Simulation summary

[PBE] TiTaRuCo [P4mm, tetragonal], +1% biaxial strain in the (110) plane: net magnetic moment μ = 0.40 μB per atom
[WC] Fe9PtNi2 [P4/mmm, tetragonal]: electronic DOS in a window of about ±0.4 eV centered on the Fermi energy = 1.072 states/eV per atom, degree of spin polarisation around E_F = -38.84 %, maximum local spin moment = 2.641 Bohr magnetons
[PBE] TiVO4 [Imm2]: V/N = 11.4 Å³/atom
[RPBE] Lu2Ru2GeSi [Pmn21] (remark: doubtful: it includes the strain energy of another functional's geometry): E_form = -0.79 eV atom⁻¹
[PBEsol] Cu2AsBr [P3m1, trigonal]: calculated energy gap = 0.00 eV
[PBE] CuGaTi2O6 [R3, rhombohedral], +0.8% uniaxial strain along [1-100] (remark: doubtful): harmonic average of the effective mass of holes over crystal directions = 5.046 m_e
[SevenNet-l3i5 (machine-learned potential)] fluorite-type LuH2 [Fm-3m]: lowest optical phonon frequency at Γ (imaginary shown as negative) = 869.3 cm⁻¹
[r2SCAN] IrCoSi2 [Pmc2_1, orthorhombic]: electronic DOS in a window of about ±0.2 eV centered on the Fermi energy = 0.237 states/eV per atom
[LAK] Ag2Bi2S3Te3 [Cm, monoclinic]: electronic DOS in a window of about ±0.2 eV centered on the Fermi energy = 0.215 states/eV per atom
[LDA] MnFeCo6 [P4/mmm, tetragonal], -2.4% uniaxial strain along [110]: lattice constant a = 3.351 angstrom, length of lattice vector c = 6.863 angstrom, density ρ = 10.01 g cm⁻³, mean NN distance = 2.340 angstrom, smallest first-neighbour distance of iron = 2.340 angstrom, longest Fe bond length in the first coordination shell = 2.413 angstrom
[LDA] WNi [P4/mmm], -1.6% biaxial strain in the (001) plane: electronic DOS in a window of about ±0.2 eV centered on the Fermi energy = 0.927 states/eV per atom, mean Fermi speed = 4.378 10⁵ m/s, E_strained − E_unstrained = 6.178 meV/atom, average in-plane normal stress (+ tensile, − compressive) = -5.419 GPa
[optB88-vdW] Ti5Nb [Pmmm, orthorhombic], -1.2% biaxial strain in the (010) plane: electronic DOS in a window of about ±0.2 eV centered on the Fermi energy = 1.700 states/eV per atom, E_strained − E_unstrained = 0.000 meV/atom, average in-plane normal stress (+ tensile, − compressive) = -0.471 GPa
[PBEsol] cubic BaZrO3 [Pm-3m, cubic]: V/N = 14.7 Å³/atom [experiment: volume = 14.73 Å³/atom (diffraction)]
[PBE] GdPtHgMg [F-43m, cubic]: V/N = 21.4 Å³/atom
[PBE+D3] ordered Sn0.5Si0.5C [P-4m2, tetragonal], -1.5% biaxial strain in the (110) plane (remark: doubtful): E_strained − E_unstrained = 5.878 meV/atom, average in-plane normal stress (+ tensile, − compressive) = -4.929 GPa
[PBEsol] La2ScAlO6 [R-3, rhombohedral], +1% biaxial strain in the (0001) plane: out-of-plane strain ε_⊥ for the (0001) orientation = -0.662 %
[PBEsol] HfNb2TiO8 [Cmm2, orthorhombic], +1.5% biaxial strain in the (010) plane: V/N = 11.9 Å³/atom
[PBEsol] orthorhombic PdSn, -0.5% biaxial strain in the (010) plane: V/N = 18.9 Å³/atom [experiment: unstrained PdSn (Pnma): volume = 18.74 Å³/atom (diffraction)]
[PET-OMAD-S (machine-learned potential)] ZrN [P-6m2, hexagonal]: C44 = 78.19 GPa
[PBE] W [Im-3m]: electronic DOS in a window of about ±0.2 eV centered on the Fermi energy = 0.448 states/eV per atom, mean Fermi speed = 8.004 10⁵ m/s
[PBEsol] TaNbAsP [Cm, monoclinic], +1.5% uniaxial strain along [010]: V/N = 16.4 Å³/atom
[PET-OMat-S (machine-learned potential)] ordered Cs0.5Rb0.5Cl4 [Pc, monoclinic]: V/N = 35.2 Å³/atom
[MACE-MPA-0 (machine-learned potential)] TiSiO4 [Pmc2_1, orthorhombic]: E_form = -3.05 eV atom⁻¹
[PET-MAD-S 1.6 (machine-learned potential)] double perovskite Cs2AgAsCl6 [Fm-3m, cubic], +1.2% uniaxial strain along [001]: E_strained − E_unstrained = 0.423 meV/atom, uniaxial stress σ (positive in tension) = 0.399 GPa